First-principles data

[PBE] AlFe2V (space group Fm-3m), (110) biaxial strain, ε = -1%: mean atomic volume = 11.5 Å³ per atom
[MEAM (force field)] MnFeNi6 (space group P4/mmm), -2.25% biaxial strain in the (110) plane: mean atomic volume = 11.0 Å³ per atom
[PET-OMAD-S (machine-learned potential)] chalcopyrite AgGaS2 (space group I-42d), started as I-42d: mean atomic volume = 21.0 Å³ per atom [experimental value: volume = 21.30 Å³/atom (diffraction)]
[MACE-MPA-0 (machine-learned potential)] ordered Zn0.5Cd0.5Ga0.5In1.5O4 (space group R3m): frequency of the lowest Γ-point optical mode (negative values denote imaginary frequencies) = 78.78 cm-1
[EAM (force field)] Cu5Pt3Ni2 (space group P2/m) (remark: doubtful: it relaxed to a cell whose proportions differ from the given one's by over 8%): mean atomic volume = 12.0 Å³ per atom
[PBEsol] InN (space group F-43m): mean atomic volume = 15.4 Å³ per atom [experimental value: InN (P63mc): volume = 15.39 Å³/atom (diffraction)]
[rev-vdW-DF2] FeCuSeTe (space group Pmm2), (001) biaxial strain, ε = +0.8%: average DOS within approximately ±0.4 eV of the Fermi level = 0.413 states/eV per atom, largest atomic spin magnetic moment = 2.857 μB, E_strain = 0.449 meV per atom, ⟨σ∥⟩ (tension positive) = 0.542 GPa
[LAK] ordered Sc0.5Al0.5N (space group P3m1), uniaxially strained by +1.5% along [0001], zero transverse strain: computed smallest direct gap = 3.698 eV
[GFN1-xTB (tight binding)] ZrS2 (space group I41/amd) (remark: doubtful: it relaxed to a cell whose proportions differ from the given one's by over 8%): computed smallest direct gap = 0.929 eV
[MACE-MPA-0 (machine-learned potential)] theta-TaN (space group P-6m2), (0001) biaxial strain, ε = +1.2% (remark: without LO-TO splitting): highest phonon wavenumber at q = 0 (without LO–TO splitting) = 422 cm-1
[r2SCAN] W2C (space group P-31m), -0.75% biaxial strain in the (0001) plane: out-of-plane strain normal to (0001) = 0.779 %
[PBEsol] W4Ta3 (space group I4mm): ρ = 18.03 g/cm^3, avg. NN distance rNN = 2.693 Å, a = 2.693 Å, c = 32.45 Å, mean distance between the tantalum site and the 12 closest atoms = 2.918 Å
[PBEsol] 4H-ZnSe (remark: doubtful): static k value = 10.2 [experimental value: ZnSe (F-43m): static permittivity = 9.1 (clamped)]
[SevenNet-0+D3(BJ) (machine-learned potential)] CdI2 (space group R-3m): elastic modulus C44 = 4.75 GPa, Hill-averaged Poisson ratio = 0.322 [experimental value: CdI2 (CdI2 type, P-3m1): Poisson's ratio = 0.305 (298 K, Hill average of single-crystal elastic constants, Brillouin scattering)]
[AM05] GaBN2 (space group P-4m2): mean atomic volume = 8.4 Å³ per atom
[PBEsol] ordered AlAs0.75Sb0.25 (space group Cm): frequency of the lowest Γ-point optical mode (negative values denote imaginary frequencies) = 55.97 cm-1
[PBE+U] NaBaV2O6 (space group P4/mmm): mean atomic volume = 11.7 Å³ per atom
[PBEsol] Al4Cu3Ag3La2 (space group Amm2): average DOS within approximately ±0.4 eV of the Fermi level = 0.457 states/eV per atom
[PBEsol] K4AlTaCl12 (space group R-3m), +1.6% biaxial strain in the (10-10) plane (remark: doubtful): conduction-band effective mass = 1.67 m_e
[PW91] PbSiCSn (space group P3m1): computed band gap = 0.00 eV
[PBEsol] TaTi4CN4 (space group Imm2) (remark: doubtful: it includes the strain energy of another functional's geometry): ΔHf = -1.61 eV atom⁻¹
[r2SCAN] InSc3Y2As6 (space group Cm) (remark: doubtful: it includes the strain energy of another functional's geometry): ΔHf = -1.37 eV atom⁻¹
[PBE] rock-salt ZrN (remark: without LO-TO splitting): highest phonon wavenumber at q = 0 (without LO–TO splitting) = 477 cm-1
[r2SCAN+D3(BJ)] Lu4O3Se3 (space group Cm) (remark: doubtful: it includes the strain energy of another functional's geometry): ΔHf = -3.04 eV atom⁻¹